DFT results

## LaCoBN (space group P4/nmm, tetragonal)
DFT-PBE results
volume: 13 Å³/atom

## Zr2O(PO4)2 (space group I4/m, tetragonal)
DFT-r2SCAN results
volume: 21 Å³/atom
measured: Zr2O(PO4)2 (Cmce): volume 13.06 Å³/atom (diffraction)

## U3Ni4Ge4 (space group Immm, orthorhombic)
DFT-r2SCAN results
volume: 18 Å³/atom

## Lu2BiGaO6 (space group Cmc2_1, orthorhombic)
DFT-r2SCAN results
volume: 13 Å³/atom

## TlNbO4 (space group I4_1md, tetragonal)
r²SCAN+rVV10 results
volume: 13 Å³/atom

## defect chalcopyrite ZnAl2Se4
r²SCAN+rVV10 results
volume: 24 Å³/atom
measured: volume 23.58 Å³/atom (diffraction)

## CeIrSi (space group P213)
DFT-PBE results
volume: 21 Å³/atom
measured: volume 20.75 Å³/atom (diffraction)

## Ag2TaNbS4 (space group P-6m2, hexagonal)
DFT-r2SCAN results
volume: 19 Å³/atom

## KScO2 (space group R-3m, rhombohedral)
r²SCAN+rVV10 results
volume: 14 Å³/atom

## Heusler YPd2In
DFT-PBE results
volume: 20 Å³/atom

## FeTiF8 (space group C2/m)
r²SCAN+U results
volume: 13 Å³/atom

## Li6BN3 (space group Pmmm, orthorhombic)
DFT-r2SCAN results
volume: 11 Å³/atom